compound & symmetry & system & method & remark & result & experiment \\
\hline
SnTiBa₂O₆ & P4mm & -1% (001) biaxial strain & PBE & - & perpendicular strain ε⊥ along the (001) normal 0.962 % & - \\
AlVO₃ & R3c & FM & HSEsol & - & highest spin magnetic moment among all atomic sites 1.557 Bohr magnetons & - \\
β-GaAlO₃ & - & - & PBEsol & - & mean atomic volume 10 A^3/atom & - \\
alpha-trisilicon tetranitride & - & -1.6% uniaxial deformation along [11-20] & PET-OMat-S (machine-learned potential) & - & mean atomic volume 11 A^3/atom & unstrained Si3N4 (P31c): volume 10.49 Å³/atom (diffraction) \\
BaSrZr2O6 & Pmm2 & - & HSEsol & - & calculated energy band gap 4.7 eV & - \\
AuLa₂Ge₃Si₃ & Amm2 & external pressure of 4 GPa & PBE & - & density of electronic states g(E) within roughly 0.2 eV on either side of the Fermi level 0.280 states/eV per atom & - \\
Al4AsP3 & P-43m & - & SevenNet-0 (machine-learned potential) & - & min. optical phonon freq. at Γ (imag. as negative) 128.8 1/cm & - \\
L12 MgAg₃ & - & - & PET-OMat-S (machine-learned potential) & - & bulk modulus K 75 GPa & - \\
Ge₂Bi₂SeTe₄ & Cm & - & PBEsol & - & E_f -0.1 eV atom⁻¹ & - \\
L21 InFeCo₂ & - & - & PBE & - & mean atomic volume 13 A^3/atom & volume 11.67 Å³/atom (diffraction) \\
Ga₂SeS & P6₃mc & -2% uniaxial deformation along [1-100] & SevenNet-l3i5+D3(BJ) (machine-learned potential) & - & strain energy 2.106 meV per atom; uniaxial tensile stress (negative in compression) -1.467 GPa & - \\
TiHfNi₂O₆ & R3 & - & r2SCAN & - & highest spin magnetic moment among all atomic sites 1.662 Bohr magnetons & - \\
L12 Ag₃Au & Pm-3m & - & PBEsol & - & bulk modulus K 133 GPa & - \\
MoHfSi & Ima2 & - & PET-OMAD-S (machine-learned potential) & - & min. optical phonon freq. at Γ (imag. as negative) 108.9 1/cm & - \\
SrZnO2 & P4/mmm & - & MACE-MPA-0 (machine-learned potential) & without LO-TO splitting & highest phonon wavenumber at q = 0 (without LO–TO splitting) 454 1/cm & - \\
V₃Al₃N₈ & Pm & +0.5% (100) biaxial strain & PBEsol & - & lattice parameter along the a axis 7.470 Å; b 3.192 Å; cell length c 7.830 Å; ρ_calc 3.474 g/cm^3; average nearest-neighbour interatomic distance 1.804 Å; smallest first-neighbour distance of vanadium 1.713 Å & - \\
AgAsNF & R3m & - & r2SCAN & - & calculated min. direct gap 1.730 eV & - \\
SnGeS2Se2 & - & sheet, -2% uniaxial strain along a shortest lattice vector & r2SCAN & - & in-plane transverse strain 0.512 % & - \\
strontium lanthanum gallate (SrLaGaO₄) & I4mm & +1% (110) biaxial strain & PBEsol & - & lattice parameter along the a axis 3.845 Å; cell length c 12.61 Å; ρ_calc 6.417 g/cm^3; average nearest-neighbour interatomic distance 2.117 Å; smallest first-neighbour distance of oxygen 1.929 Å; distance from O to its farthest first-shell neighbor 2.423 Å & unstrained SrLaGaO4 (K2NiF4 type, I4/mmm): density 6.388 g/cm³ \\
AlGaN₂ & Pmn2₁ & -1.2% uniaxial deformation along [100] & PET-OMat-S (machine-learned potential) & - & mean atomic volume 11 A^3/atom & - \\
Cr₄ZrN₅ & I4/mmm & - & LDA & - & calculated energy band gap 0.0 eV & - \\
CuAgCo₂ & R3m & -1% (0001) biaxial strain & PBEsol & - & density of electronic states g(E) within roughly 0.2 eV on either side of the Fermi level 0.574 states/eV per atom; average Fermi velocity 4.771 10⁵ m/s; spin polarisation near the Fermi level -47.21 %; highest spin magnetic moment among all atomic sites 1.660 Bohr magnetons; strain energy 3.060 meV per atom; average in-plane stress (σxx + σyy)/2 (tensile > 0) -4.016 GPa & - \\
ZnCd₂S₃ & I-4m2 & -1.5% (001) biaxial strain & PBE & - & strain energy 2.201 meV per atom; average in-plane stress (σxx + σyy)/2 (tensile > 0) -0.917 GPa & - \\
FeS2 & Pnnm & on the lattice of FeSe2 & HSE06 & - & calculated energy band gap 2.3 eV & - \\
TiZrBa₂O₆ & Amm2 & - & RPBE & - & mean atomic volume 15 A^3/atom & - \\
Zr3Ge3N8 & Imm2 & +2% uniaxial strain along [001] & PBEsol & doubtful & hole eff. mass (directional harmonic avg.) 0.781 m₀ & - \\
Ga2AlN3 & P63mc & - & r2SCAN & - & calculated min. direct gap 3.010 eV & Ga2AlN3 (alloy, P63mc): band gap 4.09 eV (film, photoluminescence peak) \\
titanium(IV) oxide (TiO₂) & Fd-3m & (110)-plane biaxial strain: -2.25%, cell clamped out of plane & GFN1-xTB (tight binding) & doubtful & hole eff. mass (directional harmonic avg.) 2.195 m₀ & unstrained TiO2 (anatase, I41/amd): hole mass 0.8 m_e (298 K) \\
Al₆TaTi & Cmmm & - & PW91 & - & density of electronic states g(E) within roughly 0.2 eV on either side of the Fermi level 0.288 states/eV per atom & - \\
carborundum (SiC) & P6₃/mmc & - & r2SCAN & - & ρ_calc 4.006 g/cm^3; average nearest-neighbour interatomic distance 2.025 Å; lattice parameter along the a axis 2.857 Å; cell length c 4.702 Å; shortest interatomic distance involving Si 2.025 Å & SiC (4-layer polytype, P63mc): density 3.19 g/cm³ (ceramic, sintered, mixed 4H/6H, powder with 0.22 wt% O) \\
Cu3Ge & P-6m2 & - & PBE & - & density of electronic states g(E) within roughly 0.2 eV on either side of the Fermi level 0.292 states/eV per atom; average Fermi velocity 9.976 10⁵ m/s & - \\
zinc aluminum selenide (ZnAl₂Se₄) & - & 2D sheet, constrained to the ZnAl₂S₄ lattice & PBE & - & electron affinity 3.4 eV & - \\